ScInN2 (space group No. 123), neutral point defect V_N (next to 2 In and 4 Sc), 32 atoms/cell
functional: PBE
remark: doubtful
computed widest gap near the Fermi level: 0.345 eV

CdZn7S8 (space group No. 156)
functional: HSE06@PBE
computed widest gap near the Fermi level: 2.668 eV
computed gap between filled and empty levels: 2.668 eV

beta-Y2Si2O7, point defect Ga_Si, doped with 25% gallium
functional: PBEsol
computed widest gap near the Fermi level: 4.503 eV
computed gap between filled and empty levels: 0.000 eV

MgV2O6 (space group No. 12)
functional: SCAN
computed widest gap near the Fermi level: 2.873 eV
computed gap between filled and empty levels: 2.873 eV

HfZrO4 (space group No. 11)
functional: HSE06@PBE
computed widest gap near the Fermi level: 6.255 eV
computed gap between filled and empty levels: 6.255 eV

Na2Zn2O3 (space group No. 96)
functional: PBEsol
computed widest gap near the Fermi level: 1.258 eV
computed gap between filled and empty levels: 1.258 eV

TiPtSi (space group F-43m), neutral Li interstitial, 24-atom cell
functional: HSE06
computed widest gap near the Fermi level: 1.611 eV
computed gap between filled and empty levels: 0.000 eV

GaAlB3N5 (space group R3m), O substituting for N (site 3 of 5), 20% O
functional: MS2
remark: doubtful
computed widest gap near the Fermi level: 0.587 eV

GaAl5As6 (space group No. 156), point defect Zn_Al (site 4 of 5), substituted fraction x = 1/15
functional: PBE
computed widest gap near the Fermi level: 0.942 eV
computed gap between filled and empty levels: 0.000 eV

BAs, Al substituting for B in a sheet, 1 in 16
functional: GFN1-xTB (tight binding)
computed widest gap near the Fermi level: 0.753 eV
computed gap between filled and empty levels: 0.753 eV

ZrGeTe4 (space group No. 36), point defect Bi_Te (site 1 of 4), substituted fraction x = 1/24
functional: r2SCAN+D3(BJ)-ATM
computed widest gap near the Fermi level: 0.295 eV
computed gap between filled and empty levels: 0.000 eV
measured: undoped ZrGeTe4 (Cmc21): band gap = 0.5 eV (photoresponse onset)

Al2PAs (space group No. 156), point defect N_P (site 1 of 3), substituted fraction x = 1/12
functional: HSE06@PBE
computed widest gap near the Fermi level: 1.297 eV
computed gap between filled and empty levels: 1.297 eV

Al5P4As (space group No. 160), neutral point defect V_P (site 1 of 4), 30 atoms/cell
functional: PBE
computed widest gap near the Fermi level: 0.757 eV
computed gap between filled and empty levels: 0.000 eV

Ga6PAs5 (space group No. 156), point defect In_Ga (site 1 of 6), substituted fraction x = 1/18
functional: r2SCAN
computed widest gap near the Fermi level: 1.054 eV
computed gap between filled and empty levels: 1.054 eV

GaAl3P2As2 (space group No. 1)
functional: r2SCAN
computed widest gap near the Fermi level: 1.780 eV
computed gap between filled and empty levels: 1.780 eV

InGa3Se4 (space group No. 156), point defect Cl_Se (site 3 of 4), substituted fraction x = 1/16
functional: PBE+D3(BJ)
remark: doubtful: the moment doesn't fit the electron count, so bands are partly filled on this k-mesh
computed widest gap near the Fermi level: 0.378 eV
computed gap between filled and empty levels: 0.000 eV